- PbI2 [No. 65]: GGA-PBE volume 49 Å³/atom; vs experimental value: PbI2 (R-3m): volume 41.84 Å³/atom (diffraction)
- B2 AlNi: r²SCAN energy of formation -0.7 eV/atom; vs experimental value: formation enthalpy -118 kJ/mol
- Na2Zn [I4/mmm]: r²SCAN density 2.29 g/cm³, cohesive energy 1.09 eV/atom, states at Fermi level 0.443 per eV per atom
- Co2O3H3Br [No. 166]: GGA-PBE density 3.96 g/cm³, energy above competing phases 100 meV/atom, cohesive energy 3.84 eV/atom
- YFe2Co2 [I4/mmm]: r²SCAN volume 15 Å³/atom
- Tc3N2 [No. 166]: r²SCAN shear modulus 176 GPa, Young's modulus 456 GPa
- LuBaF5 [No. 123]: r²SCAN electronic permittivity by r2SCAN 2.58
- ScCaNaF6 [No. 15]: r²SCAN volume 12 Å³/atom